{"formula": "AuSn2", "sg": "Fm-3m, cubic", "xc": "PW91", "V/N [Å^3/atom]": 26.2, "observed": "AuSn2 (Pbca): volume 23.88 Å³/atom (diffraction)"}
{"formula": "L12 TaIr3", "sg": "Pm-3m", "xc": "GGA-PBEsol", "unit-cell edge length a [Å]": 3.885, "ρ_calc [g/cm³]": 21.45, "mean nearest-neighbour distance [Å]": 2.747, "mean bond length at the Ta site for 12-fold coordination [Å]": 2.747, "observed": "a = 3.886 Å (diffraction), density 20.6 g/cm³ (approximate)"}
{"formula": "W", "case": "-1% biaxial strain parallel to (111)", "xc": "r²SCAN", "V/N [Å^3/atom]": 15.7, "observed": "unstrained W (Im-3m): volume 15.85 Å³/atom (298 K, diffraction)"}
{"formula": "AlAs", "case": "+0.8% biaxial strain parallel to (111)", "xc": "GW (G0W0@PBE)", "computed minimum direct band gap [eV]": 2.759, "observed": "unstrained AlAs (F-43m): smallest direct gap 3.0 eV (300 K)"}
{"formula": "Ta2CuAl5", "sg": "P4/mmm, tetragonal", "xc": "EAM (force field)", "c11 [GPa]": 151.7, "c12 [GPa]": 166.7, "c13 [GPa]": 95.97, "c33 [GPa]": 123.7, "c44 [GPa]": 37.89}
{"formula": "LiAuGe", "sg": "P63/mmc, hexagonal", "xc": "PBE+D3(BJ)", "N(E) within ~0.2 eV of E_F [states/eV per atom]": 0.278}
{"formula": "YAlN2", "sg": "P3m1, trigonal", "xc": "PBEsol+SOC", "m_h* (harmonic average over directions) [m_0]": 1.952}
{"formula": "ordered Mg0.5Zn0.5Se", "sg": "R3m, rhombohedral", "xc": "HSE06@PBE", "computed energy gap [eV]": 2.63}